DFT results

Formula  Symmetry  Case  Theory  Atomic volume [Å^3/atom]  measured
LiLa2RuO6  No. 14  uniaxial [100] strain of -1%  DFT-r2SCAN  12.2  unstrained LiLa2RuO6 (P21/c): volume 12.20 Å³/atom (diffraction)